First-principles data

formula, symmetry, system, theory, result, measured
FeVO4-IV, -, -, r²SCAN+U, density 4.76 g/cm³, FeVO4 (P-1): density = 3.6 g/cm³
calcium iron titanium oxide CaFe3Ti4O12, "Im-3, no. 204", -, r²SCAN, largest atomic moment 3.36 μB; magnetisation 0.00 T; lead of parallel spins over the best other order -3 meV per magnetic atom, "ordered moment = 3.78 μB (for Fe, 1.5 K, neutron powder diffraction)"
lanthanum manganese oxide LaMnO3, "Imma, no. 74", -, r²SCAN+U, largest atomic moment 3.73 μB; magnetisation 0.77 T; size of the spin polarisation at Fermi level 100 %; lead of parallel spins over the best other order 93 meV per magnetic atom, LaMnO3 (Pnma): ordered moment = 3.7 μB (for Mn)
Hf3Au intermetallic, "Pm-3n, no. 223", -, GGA-PBE, density 14.84 g/cm³; energy above competing phases 53 meV/atom; cohesive energy 5.85 eV/atom; states at Fermi level 0.90 per eV per atom, -
Gd2NHCl2, "Pccm, no. 49", -, GGA-PBE, largest atomic moment 6.74 μB; magnetisation 0.00 T; lead of parallel spins over the best other order -8 meV per magnetic atom, -
FeSbSe, "Pmn21, no. 31", -, r²SCAN, volume 18.9 Å³/atom, -
NaAgFe2O4, P-3m1, element: Fe, PBEsol+U+V, mean U by linear response 5.81 eV; mean V to the ligands by linear response 0.93 eV; d share of the valence-band top by PBEsol+U+V 34 %, -
sodium lead iodide NaPbI3, "R3c, no. 161", -, r²SCAN+rVV10, energy of formation -1.00 eV/atom, -
Fe5Co8Si3, Pm-3m, -, r²SCAN, largest atomic moment 3.19 μB; magnetisation 1.81 T; size of the spin polarisation at Fermi level 22 %; lead of parallel spins over the best other order 107 meV per magnetic atom, -
FeRu3Ir4, Cmmm, -, GGA-PBE, bulk modulus 301 GPa, -
iron aluminum chromium oxide FeAl2CrO6, "R3, no. 146", -, r²SCAN+U, density 4.65 g/cm³; energy above competing phases 25 meV/atom, -
LuThRh intermetallic, "Pnma, no. 62", -, r²SCAN, energy of formation -0.67 eV/atom, -
KMn2NS, I4mm, -, r²SCAN+rVV10, largest altermagnetic splitting 1.71 eV; mean altermagnetic splitting 0.586 eV; lead of the best altermagnetic order over the best other 2.9 meV per magnetic atom, -
lithium gold fluoride LiAuF4, "P4/mcc, no. 124", -, r²SCAN, density 4.93 g/cm³; energy above competing phases 111 meV/atom; cohesive energy 3.22 eV/atom, -
cobalt manganese selenide CoMnSe2, "Pc, no. 7", -, r²SCAN+rVV10, net moment 0.00 μB/atom, -
NbOI2, "C2, no. 5", -, r²SCAN+rVV10, shear modulus 20 GPa; Young's modulus 50 GPa, -
Rb2Pt3Te4, Fddd, -, HSE, calculated least direct gap 1.67 eV, -
LiBaLaWO6, P1, -, the Bethe-Salpeter equation (on r²SCAN's bands), binding energy of the lowest singlet exciton by the Bethe-Salpeter equation 1.084 eV; height of the first bright exciton above the lowest singlet 329 meV; separation of the lowest singlet from the first that isn't dark 0.000 meV; total oscillator strength of the first bright exciton 0.10 per nm³; best-polarised oscillator strength of the first bright exciton 0.3 per nm³; height of the lowest singlet exciton above the lowest triplet 288.4 meV, -
cesium potassium sodium antimonide CsKNaSb, "P-6m2, no. 187", -, GGA-PBE, volume 57.1 Å³/atom, -
TiV2O7, P63/mmc, -, r²SCAN, net moment 0.00 μB/atom, -
hexagonal ReB2, -, -, r²SCAN, energy of formation -0.46 eV/atom, -
orthorhombic BaF2, Pnma, -, r²SCAN, bulk modulus 61 GPa, bulk modulus = 79 GPa (PbCl2 type)
Hf2Zr2Zn3 intermetallic, "I4/mmm, no. 139", -, r²SCAN, net moment 0.00 μB/atom, -
ZrTiO4, I-42m, no spin, r²SCAN, energy of formation -3.42 eV/atom, ZrTiO4 (Pbcn): formation enthalpy = -2024.1 kJ/mol (298 K)